Simulation summary

GW (G0W0@HSE06) run on tetragonal KN3 (I4/mcm, #140) finished: calculated min. direct gap = 7.779 eV
HSE06 run on Tl2Pb2S3 (C2/m), +2% biaxial strain in the (001) plane, other dimensions held finished: calculated min. direct gap = 1.356 eV
HSE06 run on zinc vanadium oxide Zn3V2O8 (P-1, #2) finished: calculated min. direct gap = 4.474 eV [observed: Zn3V2O8 (Cmce): band gap = 2.96 eV (powder, UV-vis absorption edge with integrating sphere)]
HSE06+D3 run on orthorhombic SiS2, under uniaxial strain of +3% in the [100] direction, other dimensions fixed finished: calculated min. direct gap = 4.520 eV
HISS run on Cd3Hg2SeTe4 (R3m), -2.4% biaxial strain in the (10-10) plane finished: calculated min. direct gap = 0.931 eV, energy relative to the unstrained structure = 8.816 meV per atom, average of the two in-plane principal stresses (tension taken as positive) = -1.759 GPa
mTASK run on TiAuAl (F-43m), on the lattice of ZrAuAl finished: calculated min. direct gap = 1.254 eV
r2SCAN0 run on In5AlN6 (Pmm2) finished: calculated min. direct gap = 1.844 eV
DD-RSH-CAM run on sodium lithium bismuth iodide NaLi2BiI6 (R3, #146) finished: calculated min. direct gap = 4.193 eV
HSE06 run on strontium zirconium oxide SrZrO3 (R3c, #161) finished: calculated min. direct gap = 5.492 eV
HSE06 run on scandium indium aluminum nitride Sc2InAlN4 (C2/m, #12), under uniaxial strain of -2.4% in the [100] direction, other dimensions fixed finished: calculated min. direct gap = 3.069 eV
HISS+SOC run on TlCdRhCl6 (P312), +1% biaxial strain in the (10-10) plane, other dimensions held finished: calculated min. direct gap = 4.052 eV, energy relative to the unstrained structure = 0.802 meV per atom, average of the two in-plane principal stresses (tension taken as positive) = 0.437 GPa
HSE06 run on Li-Sr-Pb-Bi compound Li2SrPbBi2 (P-3m1, #164) finished: calculated min. direct gap = 0.625 eV, median optical transition energy = 2.012 eV
evGW0@PBEsol run on calcium indium iodide CaInI3 (Cmcm, #63) finished: calculated min. direct gap = 4.518 eV
HSE06 run on ZnS (R3m), +3% biaxial strain in the (0001) plane finished: calculated min. direct gap = 3.001 eV, energy relative to the unstrained structure = 16.42 meV per atom, average of the two in-plane principal stresses (tension taken as positive) = 4.213 GPa [observed: unstrained ZnS (β, F-43m): band gap = 3.6 eV (0 K)]
AK13 run on wurtzite AlSb, +1.5% (0001) biaxial strain, out-of-plane dimension fixed finished: calculated min. direct gap = 1.733 eV [observed: unstrained AlSb (zincblende, F-43m): smallest direct gap = 2.2 eV (300 K)]
OFR2 run on magnesium hafnium nitride MgHfN2 (R-3m, #166), under uniaxial strain of -1% in the [0001] direction finished: calculated min. direct gap = 2.447 eV
HSE06 run on magnesium hafnium oxide Mg2HfO4 (Fd-3m, #227), at 16 GPa finished: calculated min. direct gap = 6.837 eV
HSE06 run on Cs2SrZnI2Br4 (I4/mmm, #139) finished: calculated min. direct gap = 3.543 eV
HSE12s run on NaSbSe2 (R-3m, #166) finished: calculated min. direct gap = 1.442 eV [observed: NaSbSe2 (Fm-3m): band gap = 1.3 eV (298 K, approximate)]
r2SCAN0 run on potassium tantalum fluoride KTaF6 (Fm-3m, #225) finished: calculated min. direct gap = 9.902 eV
revM06 run on PbSnS2 (Pmmn), on the lattice of PbSnSe2 finished: calculated min. direct gap = 2.160 eV
HSE06+D3(BJ) run on Ti2ZrS4Se2 (P3m1), on the lattice of Hf2ZrS4Se2 finished: calculated min. direct gap = 0.838 eV
HSE06 run on zinc indium gallium oxide Zn4InGaO7 (P6_3/mmc, #194), biaxial ε_∥ = +1.2%, (0001) plane finished: calculated min. direct gap = 2.756 eV
HSE06+D3 run on zirconium selenide ZrSe2 (R-3m, #166), biaxial ε_∥ = -1.5%, (0001) plane finished: calculated min. direct gap = 1.795 eV, energy relative to the unstrained structure = 4.913 meV per atom, average of the two in-plane principal stresses (tension taken as positive) = -2.081 GPa [observed: unstrained ZrSe2 (P-3m1): smallest direct gap = 1.61 eV]
HSE06 run on In2Al2PAs3 (P3m1, #156) finished: calculated min. direct gap = 1.561 eV
PBEsol run on InAlBP3 (Cm, #8), under uniaxial strain of +2.4% in the [010] direction finished: calculated min. direct gap = 0.636 eV
HSE06 run on NaMgBN2 (I-4m2), -0.75% uniaxial strain along [001] finished: calculated min. direct gap = 4.084 eV
r2SCAN run on Ga2Sb2TeS3Se2 (P1) finished: calculated min. direct gap = 1.722 eV
mBEEF run on Sc2CS (P6_3/mmc, #194) finished: calculated min. direct gap = 0.942 eV
SCAN+rVV10 run on Mg2Sb2O7 (C2/m, #12) finished: calculated min. direct gap = 3.042 eV
TPSSh run on Cd3SeTe2 (Pmm2, #25) finished: calculated min. direct gap = 1.223 eV
r2SCAN run on CuNO3 (R-3c) finished: calculated min. direct gap = 0.584 eV